Calculated properties

With an optimally tuned hybrid (PBE-based, with a spin-orbit correction), we obtain for ordered ZnSe$_{0.75}$S$_{0.25}$ (R3m) a theoretical E$_g$^dir − E$_g$ (optimally tuned hybrid) of 0.00 eV.
With r2SCAN meta-GGA, we obtain for NbO$_7$Pr$_3$ (Cmcm) a mass density of 6.47 g/cm^3 and a formation energy ΔE$_{cp}$ relative to the most competing phases of -14 meV per atom.
Calculations on a Ge$_2$HoRh$_2$(104) slab (I4/mmm) with r2SCAN meta-GGA yield a specific surface energy of 1.4 J m⁻².
With HSE06 hybrid DFT, we obtain for MnSi15N32 (R-3) a theoretical band gap of 3.4 eV.
With r2SCAN+rVV10, we obtain for ErNd$_5$S$_8$ (I$\bar{4}$) an elongation of the equilibrium morphology of 1, a Wulff shape flatness of 1.045, a weighted surface energy of the Wulff shape of 0.89 J m⁻², a formation energy at a particle size of 5 nm of -2.202 eV per atom and a sphericity of the Wulff shape of 0.97.
With r2SCAN+rVV10, we obtain for zinc carbodiimide (I$\bar{4}$2d) a mass density of 3.42 g/cm^3, a formation energy ΔE$_{cp}$ relative to the most competing phases of -122 meV per atom and an E$_{coh}$ per atom of 4.90 eV per atom.
Calculations on a neutral O vacancy in MgMnAlO4 (Imma) (O-rich) with r2SCAN meta-GGA yield a defect formation enthalpy ΔH$_f$ of 4.9 eV.
Calculations on MoSi2-type Au2Al (I4/mmm) with r2SCAN+rVV10 yield a V/N of 16 Å³/atom.
With HSE06 hybrid DFT, we obtain for Be$_2$MgTe$_3$ (Cmc2$_1$) a theoretical band gap of 3.1 eV.
Calculations on GaScTe$_3$ (Cmc2$_1$) with rev-vdW-DF2 yield a theoretical band gap of 0.2 eV.
With r2SCAN meta-GGA, we obtain for BLi$_2$NaO$_3$ (Pmmn) a formation energy from the elements of -2.3 eV per atom.
Calculations on Ge$_2$Te$_3$ (P$\bar{3}$1c) with r2SCAN meta-GGA yield a shear modulus G of 7 GPa and a Young modulus of 18 GPa.
Calculations on Al$_5$CuSe$_8$ (F$\bar{4}$3m) with r2SCAN, without spin-orbit coupling, over all directions yield an electron effective mass m* of 0.19 m_e.
With r2SCAN+rVV10, we obtain for In2TeSe4 (I4/m) a net magnetization of 0.0 μB per atom.
Calculations on zirconium diarsenide (Pnma) with r2SCAN meta-GGA yield a V/N of 19 Å³/atom. As measured, it has a volume of 18.87 Å³/atom (diffraction).
Calculations on BaAuAl2Ge (I4mm) with r2SCAN meta-GGA yield a mass density of 6.81 g/cm^3, a formation energy ΔE$_{cp}$ relative to the most competing phases of -13 meV per atom, an E$_{coh}$ per atom of 3.91 eV per atom and a density of states at the Fermi energy of 0.28 per eV per atom.
Calculations on M′-type samarium orthotantalate with r2SCAN (on a learned potential's structures, which DFT didn't relax again where its forces were small, with any size correction from that potential's own relaxations) yield an interstitial Cu migration barrier along the lowest-energy path of 0.339 eV.
With r2SCAN meta-GGA, we obtain for GaIrO$_6$Sr (P312) a mass density of 6.02 g/cm^3, a formation energy ΔE$_{cp}$ relative to the most competing phases of 76 meV per atom and an E$_{coh}$ per atom of 4.80 eV per atom.
With r2SCAN meta-GGA, we obtain for C$_2$NbTi$_2$ (C2/c) a formation energy from the elements of -0.8 eV per atom.
With r2SCAN meta-GGA, we obtain for Al$_3$C$_3$Mo$_4$Sc$_2$ (Cmcm) a formation energy from the elements of -0.5 eV per atom.
With r2SCAN+rVV10, we obtain for MgGeAs2 (I-42d) an elongation of the equilibrium morphology of 1, a Wulff shape flatness of 1.03, a Wulff area ratio A$_{hkl}$/A$_{total}$ for the dominant form of 44 %, a weighted surface energy of the Wulff shape of 0.82 J m⁻², a formation energy at a particle size of 5 nm of -0.187 eV per atom and a sphericity of the Wulff shape of 0.94.
Calculations on Ba8CaNi7F32 (P1) with r2SCAN+U yield a bulk elastic modulus of 62 GPa.
Calculations on the Mg$_\text{i}$ defect in N$_2$ScTa (P6$_3$/mmc) with r2SCAN meta-GGA yield a single-atom magnesium binding energy in the host of -11.01 eV, an insertion voltage for a single Mg atom of -5.50 V, an effective volume of one added magnesium atom of 15.9 Å3 and a change in total magnetic moment of the cell on adding one Mg atom of 0.88 μB.
With the study of a molecule's splitting in DFT (r2SCAN, on a path from the gas that only a learned potential relaxed), we obtain for an In$_2$La$_6$O(110) slab (Fm$\bar{3}$m) (remark: on (110)) a dissociative adsorption barrier of gas-phase H$_2$ (r2SCAN) of 0 eV.
Calculations on Cd$_2$O$_3$Zn (Imm2) with HSE06 with spin-orbit coupling where it matters, over all directions yield an electron effective mass m* of 0.19 m_e.
With HSE06 hybrid DFT, we obtain for O$_6$TaTbTi (Pna2$_1$) (remark: 4f levels left out) a theoretical minimum direct band gap of 4.89 eV and a theoretical E$_{gap}$ with SO coupling of 4.87 eV.
Calculations on the (11-2) surface of CdSbP (C2) with r2SCAN+rVV10 yield an IE (semilocal DFT) of 4.97 eV and an E$_{vac}$ − E$_{CBM}$ (semilocal DFT) of 4.54 eV.
Calculations on the neutral Vac$_\text{Sr}$ defect in S12A7 (P1) with r2SCAN meta-GGA yield a net magnetic moment of the vacancy supercell relative to the pristine supercell of 0.00 μB.
Calculations on the (20-21) surface of NiAs-type ScTe (P63/mmc) with DFT (PBEsol) yield a WF of 3.2 eV.
With r2SCAN+rVV10, we obtain for CuLaZn$_3$ (Cmcm) a V/N of 18 Å³/atom.
Calculations on AlLiO$_4$Zr (Imma) with r2SCAN meta-GGA yield a mass density of 4.06 g/cm^3, a formation energy ΔE$_{cp}$ relative to the most competing phases of 155 meV per atom and an E$_{coh}$ per atom of 6.32 eV per atom.
With r2SCAN meta-GGA, we obtain for Hf$_3$O$_{32}$Sr$_{24}$Zr (Pm$\bar{3}$m) a bulk elastic modulus of 94 GPa.